DFT results

When Sr3PbO4 (strontium lead oxide) [Pm-3m] is calculated with r2SCAN, the calculated bandgap energy is 1.85 eV. When ordered Hg0.5Cd0.5Br2 [R-3m] is calculated with r2SCAN+rVV10, the ρ_calc is 6.01 g/cm^3, the E_hull (compound itself excluded from the hull) is 10 meV atom⁻¹ and the energy of cohesion is 2.12 eV per atom. We ran Boltzmann equation in PET-MAD, on a structure that the potential relaxed and DFT didn't on KGa3Al2SnP6 [P3m1] (temperature: 300) and found that its average κ_L at 300 K (MLIP, BTE) is 13.40 W m-1 K-1, its κ_L along the highest-κ_L direction (BTE, MLIP, 300 K) is 18.57 W m-1 K-1, its lattice thermal conductivity along the least conductive direction at 300 K (BTE, machine-learned potential) is 3.06 W m-1 K-1, its anisotropy factor κ_lat(max)/κ_lat(min) at T = 300 K from the BTE with MLIP force constants is 6.07, its mean phonon thermal conductivity κ_ph at 300 K for isotopically pure material (Boltzmann transport, machine-learned force field) is 14.08 W m-1 K-1 and its MLIP-predicted mean relative line width of the phonon modes at 300 K from the Peierls-Boltzmann equation is 0.55 %. We ran HSE06 on Cu2ZnTiS4 (copper zinc titanium sulfide) [I-4] and found that its net spin moment is 0.00 μ_B/atom. When ordered Sc1.5In0.5N [P6_3/mmc] is calculated with r2SCAN, the atomic volume is 15.1 Å3/atom. When La6(B3O9)(BO3)3 [Pm] is calculated with HSE06, the calculated direct band gap is 6.37 eV and the calculated band-gap energy (incl. SOC) is 6.34 eV. When InO (indium oxide) [I4/mmm] is calculated with AMSET without the carriers' screening of phonons (r2SCAN's bands fitted to HSE06's, with spin-orbit coupling), the ratio of POP to total scattering rate for holes in the pristine crystal at T = 600 K is 95 %, the ratio of the maximum p-type power factor along the best axis to the worst-axis power factor at the same carrier concentration (AMSET, 600 K) is 12.5, the maximum p-type power factor along the best axis at 600 K from AMSET is 23.0 μW/(cm K²), the p-type conductivity at p = 10¹⁹ cm⁻³ and 600 K (AMSET) is 25 S/cm and the hole mobility at p = 10¹⁹ cm⁻³ and 600 K (AMSET) is 16 cm²/Vs. We ran r2SCAN+rVV10 on Zr2Cl3 (zirconium chloride) [P-3m1] and found that its net spin moment is 0.00 μ_B/atom. When the (01-13) face of LaAl2Si2 (lanthanum aluminum silicide) [P-3m1] is calculated with r2SCAN, the work function is 4.09 eV. We ran r2SCAN on ordered Mg0.2Zn0.8O [I4/m] and found that its smallest principal effective mass of holes is 0.70 m_e, its m_h* along the heaviest direction is 2.22 m_e, its abs(E_v↑ − E_v↓) is 0.00 eV and its splitting between the top two valence bands at the VBM is 0.22 eV. We ran PBEsol on TiMnCo4Zn2 [P4/mmm] and found that its atomic volume is 11.3 Å3/atom. When NaIO3 [Pnma] is calculated with r2SCAN, the formation energy is -0.96 eV per atom. In the lab, it shows a formation enthalpy of -481.8 kJ/mol (298.15 K, National Bureau of Standards evaluation of thermochemical measurements). When In4C6Te5 [P3] is calculated with r2SCAN+rVV10, the formation energy is -0.24 eV per atom. When Cd3InGaAs2Se2S [Cm] is calculated with r2SCAN, the calculated direct band gap is 0.58 eV. We ran r2SCAN+U on ZnNiMn2O6 [R3] and found that its calculated direct band gap is 2.32 eV. When GaAlO3 (gallium aluminum oxide) [R32] is calculated with Boltzmann equation in r2SCAN, the fraction of the phonon thermal conductivity carried by interband tunneling at 300 K (r2SCAN BTE) is 3.00 %, the anisotropy factor κ_lat(max)/κ_lat(min) at T = 300 K from the BTE with the r2SCAN meta-GGA is 1.10, the r2SCAN phonon thermal conductivity κ_ph in the direction of poorest heat conduction at 300 K is 14.3 W m-1 K-1, the mean phonon Γ/ω at 300 K (r2SCAN BTE) is 1.30 % and the average κ_L at 300 K (BTE, r2SCAN) is 14.76 W m-1 K-1. We ran r2SCAN on Pt5Si3 [C2/m] and found that its formation energy is -0.66 eV per atom. We ran r2SCAN on CuAuSiTe3 [Cm] and found that its bulk elastic modulus is 56 GPa. When Zn9Ga4Te11 [Cm] (gap: HSE06, wavelength: 589, thickness: 500) is calculated with r2SCAN with independent particles and HSE06's gap, the α(589 nm) is 4.17 per μm, the maximum theoretical power conversion efficiency (PCE) of a solar absorber layer 500 nm thick is 17.8 % and the independent-particle electronic dielectric constant is 8.69. When BeZn3Al4Sb4Te4 [R3m] is calculated with r2SCAN+rVV10, the net spin moment is 0.00 μ_B/atom. When CaAl3NOF12 [R3m] is calculated with r2SCAN+rVV10, the bulk elastic modulus is 47 GPa. When beta-NaFeO2-type MgSiN2 is calculated with r2SCAN, the total (electronic + ionic) dielectric constant is 8.3. In experiments on it, the static permittivity is 10 (powder). We ran r2SCAN+rVV10 on Sb2O2BrF [P-1] and found that its net spin moment is 0.00 μ_B/atom. When the (322) surface of CuBeSi3As5 [P1] is calculated with r2SCAN (remark: may be polar), the γ_surf is 0.90 J m-2.